Computed values

ScSn [No. 63]
functional: DFT-HSE06
calculated E_g: 0.00 eV

AlB2-type CaSi2, P = 2.5 GPa
functional: DFT-r2SCAN
calculated E_g: 0.00 eV
expt.: CaSi2 (6-layer polytype, R-3m) at ambient pressure: band gap 0 eV (metallic, no gap)